Computed values

Compound & Space group & Case & Theory & Remark & Result & lab value \\
\hline
In4P3As & P3m1 & - & vdW-DF3-opt2 & - & volume per atom 27 Å^3/atom & - \\
CdHfN2 & R-3m & +1.6% biaxial strain in the (0001) plane, other dimensions held & GGA-PBEsol & - & lowest zone-center optical phonon frequency (negative if imaginary) 55.93 cm⁻¹; average electronic part of the relative permittivity 9.831; n$_{avg}$ (long-wavelength limit, mean over directions) 3.135; birefringence Δn (n$_e$ − n$_o$) -0.251 & - \\
zinc silicon nitride (ZnSiN$_2$) & I$\bar{4}$2d, #122 & (110) plane strained biaxially by +2% & r2SCAN+D3(BJ) & - & calculated band gap 3.5 eV & - \\
Cs$_2$H$_2$SeS & Pm, #6 & - & HISS+SOC & doubtful: it includes the strain energy of another functional's geometry & formation energy referenced to the P21/m phases of CsHS and CsHSe 2.894 meV atom⁻¹ & - \\
magnesium indium hafnium oxide MgIn$_2$HfO$_6$ & R3, #146 & - & MACE-MPA-0 (machine-learned potential) & - & Voigt–Reuss–Hill shear modulus 67.35 GPa; Young's modulus E in the Hill approximation 175.5 GPa; second-order elastic constant C$_{11}$ 259.4 GPa; second-order elastic constant C$_{12}$ 119.6 GPa; second-order elastic constant C$_{13}$ 92.31 GPa; second-order elastic constant C$_{33}$ 217.1 GPa & - \\
monoclinic hafnium oxide & - & - & HSE06 hybrid DFT & - & calculated E$_g$^dir 5.739 eV & smallest direct gap 5.61 eV (monoclinic, powder, 300 K, diffuse reflectance) \\
YRhBC & P4/nmm & - & GGA-PBEsol & - & DOS within ~0.2 eV of E$_F$ 0.404 states/eV per atom; Voigt–Reuss–Hill shear modulus 77.37 GPa; Young's modulus E in the Hill approximation 203.4 GPa; second-order elastic constant C$_{11}$ 269.8 GPa; second-order elastic constant C$_{12}$ 146.6 GPa; second-order elastic constant C$_{13}$ 119.7 GPa & - \\
intermetallic YCoAl$_2$ & Cmcm, #63 & - & DFT-LDA & - & DOS within ~0.2 eV of E$_F$ 0.712 states/eV per atom & - \\